Simulation summary

Compound & Symmetry & System & Method & Remark & Result & measured \\
\hline
Ta₂InC & R3m & - & DFT (r2SCAN) & - & N(E) within ~0.2 eV of EF 0.382 states/eV per atom; average band velocity magnitude at EF 5.202 10⁵ m/s & - \\
Ca₂LaNbO₆ & R3̄ & - & WC & - & hole eff. mass (directional harmonic avg.) 2.761 m₀ & - \\
GeO2 & Fm-3m & - & hybrid DFT (HSE06) & - & average volume per atom 8.8 Å^3/atom & GeO2 (P42/mnm): volume 9.22 Å³/atom (diffraction) \\
WRh₆Sn & P4/mmm & - & hybrid DFT (HSE06) & doubtful: it includes the strain energy of another functional's geometry & formation energy per atom -0.45 eV atom⁻¹ & - \\
Ti₂NbGeSi₅ & C2 & - & r²SCAN+SOC & - & formation energy per atom -0.49 eV atom⁻¹ & - \\
ruthenium aluminide & P4/mmm & - & PBEsol+DMFT & - & largest lasting magnetic moment of any d shell in the paramagnetic regime 0.124 μB; maximum equal-time d-shell moment 1.411 μB; quasiparticle mass enhancement factor m*/mb 1.210 & - \\
monoclinic cobalt diarsenide & - & ε_[010] = -1%, uniaxial & hybrid DFT (HSE06) & - & calculated lowest direct bandgap 0.388 eV & unstrained CoAs2 (P21/c): band gap 0.35 eV (thermal gap, approximate) \\
cesium telluride & Fm3̄m & - & LDA+SOC & - & calculated E_gap 1.42 eV & Cs2Te (Pnma): band gap 3.3 eV \\
NaBi₂TaO₆ & R3 & (101̄0) biaxial strain, ε∥ = +3%, ε⊥ = 0 & r²SCAN+D3(BJ)-ATM & - & calculated lowest direct bandgap 3.665 eV & - \\
PdPtH₆ & R3̄ & +1.6% equibiaxial strain in (101̄0) & hybrid DFT (HSE06) & - & N(E) within ~0.2 eV of EF 0.107 states/eV per atom; strain energy 0.921 meV atom⁻¹; half-trace of the in-plane stress tensor (compression negative) 1.056 GPa & - \\
Pb₄Ta₂O₉ & P6₃/m & - & hybrid DFT (HSE06) & - & formation energy per atom -1.90 eV atom⁻¹ & - \\
omega-titanium & - & ε_[11̄00] = -1.2%, uniaxial & hybrid DFT (HSE06) & - & average volume per atom 16.8 Å^3/atom & unstrained Ti (P63/mmc): volume 17.66 Å³/atom (diffraction) \\